Computed values

Al4AsO3 (space group I4/mmm) / HSE06 / calculated band gap 0.00 eV
rhombohedral AlGa2N5Y2 (space group No. 160) / HSE06 / calculated band gap 2.59 eV
trigonal CMo4N4Ta (space group No. 156) / rSCAN / calculated band gap 0.00 eV
gamma-GeSe4Sr2 / r2SCANh / calculated band gap 2.76 eV; vs measured: band gap = 2.0 eV (optical)
monoclinic indium orthovanadate (space group No. 13), at the lattice parameters of InTaO4 / GW (G0W0@r2SCAN) / calculated band gap 2.75 eV
Zr2CuGe (space group P4/mmm) / rSCAN / calculated band gap 0.00 eV
LaCoSi (space group I41md) / r2SCAN+rVV10 / calculated band gap 0.00 eV
tetragonal AgAu3Cs6I2 (space group No. 107) / HSE06 / calculated band gap 1.32 eV
beta-PbO2 (space group P42/mnm) / HSE06 / calculated band gap 0.37 eV; vs measured: optical gap = 1.7 eV (β)
Ga5N2As2Sb (space group R3m), +1% biaxial strain in the (0001) plane / HSE12s / calculated band gap 0.00 eV
tetragonal BIn2P3 (space group No. 119), uniaxially strained by -1.5% along [001] / AM05 / calculated band gap 0.30 eV
trigonal PtSe6Sn2 (space group No. 162), (0001) plane strained biaxially by +0.75% / DD-RSH-CAM / calculated band gap 1.43 eV
tetragonal Mg3NiPd2 (space group No. 123) / HSE06 / calculated band gap 0.00 eV
rhombohedral AlPtSr2 (space group No. 160), uniaxially strained by -2% along [11-20] / r²SCAN / calculated band gap 0.00 eV
Ca3ZnO4 (space group Cmmm) / AM05 / calculated band gap 3.06 eV
tetragonal LiPSe4Zn (space group No. 82), at the lattice parameters of LiZnPS4 / PBEsol / calculated band gap 1.17 eV
Mg2HgZn3O6 (space group P3m1) / r2SCAN+rVV10 / calculated band gap 0.25 eV
rhombohedral ordered AlP0.75Sb0.25 (space group No. 160), uniaxially strained by +1.2% along [0001] / HSE06 / calculated band gap 0.59 eV
monoclinic AgS2Y (space group No. 10) / HSE06 / calculated band gap 3.00 eV
monoclinic AlGa3N3Sb (space group No. 8) / HSE06 (remark: doubtful) / calculated band gap 0.29 eV
cubic GaIr7 (space group No. 225) / HSE06 / calculated band gap 0.00 eV
Ru2AuAl3 (space group Cmmm) / HSE06 / calculated band gap 0.00 eV
PdB (space group Cmcm), on the lattice of NiB / HSE06 / calculated band gap 0.00 eV
monoclinic Ag3BiTe4 (space group No. 12) / HISS / calculated band gap 0.00 eV
monoclinic Cu2SeSnTe3Zn (space group No. 8), (001) plane strained biaxially by +2% / r2SCAN-L / calculated band gap 0.00 eV
trigonal KRhTe2 (space group No. 164) / revM06 / calculated band gap 2.16 eV
Ca2IrSi (space group Amm2) / HSE06 / calculated band gap 0.00 eV
orthorhombic ordered Sn0.25Si0.75 (space group No. 51) / WC / calculated band gap 0.00 eV
tetragonal AcN4PZn2 (space group No. 121), (100) plane strained biaxially by +2.25% / r²SCAN / calculated band gap 1.68 eV
rhombohedral AlCaCuZn (space group No. 160) / r²SCAN / calculated band gap 0.00 eV
InB2P2Sb (space group P3m1) / sX-LDA / calculated band gap 0.00 eV
tetragonal B3N2P (space group No. 119), under biaxial strain of +1.5% in the (110) plane, other dimensions fixed / DD-r2SCANH / calculated band gap 2.28 eV